Simulation summary

* Zr5Ge3 (P6_3/mcm, no. 193): PBEsol formation energy -0.88 eV/atom
* alpha-arsenic telluride (C2/m, no. 12): revPBE (remark: it relaxed far from the starting structure; from a calculation that gave no moduli) elastic constant C11 0.2 GPa, elastic constant C12 0.2 GPa, elastic constant C13 0.2 GPa, elastic constant C33 13.8 GPa, elastic constant C44 14.3 GPa, elastic constant C66 0.1 GPa
* ScF3 (Pm-3m): B3LYP formation energy -4.36 eV/atom [expt.: formation enthalpy -1629.2 kJ/mol (298 K)]
* B1 sodium bromide: PET-OMat (a learned potential that was trained on PBE), at its own relaxed structure and not DFT's formation energy -1.59 eV/atom [expt.: formation enthalpy -86 kcal/mol, or -1.86 eV/atom (298 K)]
* spinel manganese ferrite: r2SCAN+rVV10 isotropic shear modulus 60.9 GPa, isotropic Young's modulus 164 GPa, isotropic Poisson's ratio 0.344, elastic constant C11 228 GPa, elastic constant C12 148 GPa, elastic constant C13 148 GPa
* ZnAs2 (P21/c): revPBE formation energy -0.14 eV/atom [expt.: formation enthalpy -7.6 kcal/mol (298 K)]
* zinc blende gallium antimonide: HSE06 (remark: without LO-TO splitting) highest zone-center phonon 226 cm-1 [expt.: highest zone-centre phonon 225.6 cm⁻¹ (zinc blende, Raman scattering)]
* SmScO3 (Pnma): r2SCAN+D3 lattice constant a 5.759 Å, lattice constant b 7.936 Å, lattice constant c 5.497 Å [expt.: a = 5.762, b = 7.967, c = 5.534 Å (diffraction, on the paper's own axes)]